Calculated properties

ilmenite zinc metastannate
functional: SevenNet-l3i5 (machine-learned potential)
E − E(R3c): 10.91 meV per atom

Al1 In2 P1 Sb2 (C2/m), under an applied pressure of 4 GPa
functional: GGA-PBE
lattice constant a: 6.040 Å
cell length b: 5.732 Å
unit-cell edge length c: 16.74 Å
density: 6.089 g/cc
average nearest-neighbour interatomic distance: 2.637 Å
shortest In nearest-neighbour distance: 2.708 Å

TaRe intermetallic (Cmmm), +1% [010] uniaxial strain
functional: GGA-PBE
mean atomic volume: 16.4 Å^3/atom

yttrium indium nitride Y4InN5 (R-3m), in the unit cell of Sc4InN5
functional: PBEsol0
computed direct band gap: 2.251 eV

Bi1 Sb1 Se4 (Cmmm)
functional: GGA-PBEsol
density: 6.015 g/cc
average nearest-neighbour interatomic distance: 2.736 Å
lattice constant a: 9.076 Å
cell length b: 9.136 Å
unit-cell edge length c: 4.306 Å
mean Sb-site bond distance (CN = 6): 2.728 Å

ideal beta-cristobalite silicon dioxide, +2.4% [001] uniaxial strain
functional: PBE+D3(BJ)
mean atomic volume: 17.7 Å^3/atom
measured: unstrained SiO2 (Fd-3m): volume 15.04 Å³/atom (diffraction)

Pd3Ni4 intermetallic (R3m), ISPIN = 1
functional: revPBE
remark: doubtful
average DOS within approximately ±0.4 eV of the Fermi level: 1.929 states/eV per atom

Mn5FeGe2 (Amm2)
functional: GGA-PBEsol
distance from Mn to its farthest first-shell neighbor: 2.647 Å